{"formula": "InF3", "sg": "R-3c", "case": "on the r2SCAN structure", "xc": "DD-RSH-CAM with spin-orbit coupling", "calculated smallest direct band-gap energy E_g,dir [eV]": 10.40, "experimental value": "band gap 8.2 eV"}
{"formula": "Ba3Zr2S7", "sg": "P42/mnm", "xc": "revPBE+D3", "formation energy from the elements [eV per atom]": -1.99}
{"formula": "CsCl-type AuEr", "xc": "LAK", "formation energy from the elements [eV per atom]": -0.84}
{"formula": "pyrite-type rhodium diselenide", "xc": "PBE0", "calculated energy band gap [eV]": 0.00, "experimental value": "RhSe2 (phase not stated): optical gap 0.6 eV (300 K, direct)"}
{"formula": "Li2CdGeS4", "sg": "Pmn21", "xc": "rev-vdW-DF2", "formation energy from the elements [eV per atom]": -0.91}
{"formula": "chromia (Cr2O3)", "sg": "R-3c, rhombohedral", "xc": "GGA-PBEsol", "calculated smallest direct band-gap energy E_g,dir [eV]": 1.43, "experimental value": "Cr2O3 (corundum, R-3c): smallest direct gap 3.2 eV (film, 300 K, UV-Vis-IR absorption)"}
{"formula": "CoSb3", "sg": "Im-3", "xc": "vdW-DF3-opt2", "longitudinal sound velocity [km s⁻¹]": 4.72, "transverse sound speed c_T [km s⁻¹]": 2.81, "Debye temp. [K]": 323, "experimental value": "longitudinal speed of sound 4623 m/s, transverse speed of sound 2.83 km/s (skutterudite, 298 K, 99% dense), Debye temperature 307 K (skutterudite, 298 K, from elastic constants, 99.5% dense)"}
{"formula": "perovskite potassium nickel trifluoride", "sg": "Pm-3m, cubic", "xc": "HSE", "atomic volume [Å³ per atom]": 13.1}
{"formula": "alpha-tungsten hexachloride", "xc": "r2SCAN0", "atomic volume [Å³ per atom]": 28.1, "experimental value": "volume 25.50 Å³/atom (diffraction)"}
{"formula": "lanthanum tetraboride (LaB4)", "sg": "P4/mbm, tetragonal", "xc": "r2SCAN+D4", "cell parameter a [angstrom]": 7.299, "c-axis lattice parameter [angstrom]": 4.173, "experimental value": "a = 7.323, c = 4.181 Å (tetragonal)"}
{"formula": "D03 GaFe3", "xc": "BEEF-vdW", "atomic volume [Å³ per atom]": 12.3, "experimental value": "GaFe3 (Pm-3m): volume 12.45 Å³/atom (diffraction)"}
{"formula": "rutile-type iron(II) fluoride", "xc": "BEEF-vdW", "cell parameter a [angstrom]": 4.782, "c-axis lattice parameter [angstrom]": 3.393, "experimental value": "a = 4.697, c = 3.309 Å (rutile)"}
{"formula": "Ba3InS4Cl", "sg": "I4/mcm", "xc": "GGA-PBEsol", "calculated smallest direct band-gap energy E_g,dir [eV]": 2.85}
{"formula": "rock-salt nickel oxide", "xc": "LAK", "atomic volume [Å³ per atom]": 9.4, "experimental value": "volume 9.12 Å³/atom (diffraction)"}
{"formula": "lithium tungstate (Li2WO4)", "sg": "R-3, rhombohedral", "xc": "HSE06+D3", "calculated smallest direct band-gap energy E_g,dir [eV]": 6.93}
{"formula": "In3Gd", "sg": "Pm-3m, cubic", "xc": "RPBE", "remark": "in its own antiferromagnetic order", "magnetic moment [μB/atom]": 0.00}
{"formula": "K2Cd(CN)4", "sg": "Fd-3m", "xc": "r2SCANh", "atomic volume [Å³ per atom]": 24.2, "experimental value": "volume 24.06 Å³/atom (diffraction)"}
{"formula": "CuCaP2O7", "sg": "P2_1/c, monoclinic", "xc": "revPBE", "calculated smallest direct band-gap energy E_g,dir [eV]": 0.91}
{"formula": "Sn4As3", "sg": "R-3m, rhombohedral", "xc": "RPBE", "formation energy from the elements [eV per atom]": -0.02}
{"formula": "strontium metatantalate (SrTa2O6)", "sg": "Pnma, orthorhombic", "xc": "B3LYP", "calculated energy band gap [eV]": 5.08, "experimental value": "band gap 4.4 eV (orthorhombic)"}
{"formula": "karrooite (magnesium dititanate)", "xc": "HSE", "formation energy from the elements [eV per atom]": -3.15, "experimental value": "formation enthalpy -2509 kJ/mol (298 K, NIST-JANAF thermochemical tables)"}
{"formula": "Na3Li(SO4)2·6H2O", "sg": "R3c", "xc": "rVV10", "cell parameter a [angstrom]": 8.400, "c-axis lattice parameter [angstrom]": 30.077, "experimental value": "a = 8.44, c = 30.19 Å"}
{"formula": "double perovskite WCaSr2O6", "sg": "P2_1/c, monoclinic", "xc": "r2SCAN0", "formation energy from the elements [eV per atom]": -3.03}
{"formula": "Cr5B3", "sg": "I4/mcm, tetragonal", "xc": "B3LYP", "cell parameter a [angstrom]": 5.494, "c-axis lattice parameter [angstrom]": 10.099, "experimental value": "a = 5.46 Å (Cr5B3 type)"}